Computed values

r²SCAN gives Sc₆MnNi (No. 225) an atomic volume of 21.0 Å3/atom.
r²SCAN predicts that the (103) surface of Fe2NiPt (P4/mmm) (remark: perhaps lowered by a distortion) has a γ_surf of 2.19 J/m2.
r2SCAN+rVV10 predicts that Ag4Se (P-6) has a theoretical band gap of 0.00 eV.
r²SCAN gives CaCrSi (P4/nmm) a theoretical band gap of 0.00 eV.
r²SCAN gives Ti₂SiO₆ (No. 2) a net spin moment of 0.00 μB per atom.
r2SCAN+rVV10 predicts that Mg₂HfAs (No. 143) has an atomic volume of 21.4 Å3/atom.
r²SCAN predicts that MgAlNbWN₄ (No. 156) has a net spin moment of 0.00 μB per atom.
r2SCAN+rVV10 predicts that In₂SnO₄ (No. 147) has an atomic volume of 14.3 Å3/atom.
PBEsol+DMFT at 600 K with U = 7.4 eV and a fixed double counting predicts that Fe₂B₃ (No. 63) (u: 7.4, double counting: fixed, bands: pbesol, kelvin: 600) has a spectral weight on magnetic ions normalised to the total at the poorer edge of the DMFT energy gap, assigned 0 if there is no gap or a broad band sets it of 0.00 %.
r2SCAN+rVV10 predicts that LaAsSe (Pnma) has a shear modulus G of 44 GPa and a Young's modulus E of 109 GPa.
r2SCAN+rVV10 predicts that Ti₂SeS₂ (No. 4) has an atomic volume of 18.2 Å3/atom.
r²SCAN predicts that the (010) surface of Cs₅AgS₂ (No. 14) has a γ_surf of 0.16 J/m2.
derived from a Pourbaix diagram (r2SCAN, with tabulated energies of ions and oxides) gives fluorite-type CoSi₂ (No. 225) a maximum aqueous decomposition free energy per cobalt atom between −0.2 and 0.2 V at pH 0 of 9.87 eV.
r2SCAN+rVV10 predicts that AgBiRuO4 (P-1) has a maximum local magnetic moment of 1.33 Bohr magnetons, a saturation magnetic polarisation Js of 0.02 T, a magnitude of the spin polarisation P at the Fermi energy of 5 % and a ferromagnetic stabilization energy relative to the lowest competing magnetic order of -137 meV per magnetic atom.
r²SCAN gives SrCdAlF₇ (No. 18) an E_form of -3.57 eV per atom.
r²SCAN gives Co3Pt2Cu3 (P4mm) a net spin moment of 0.84 μB per atom.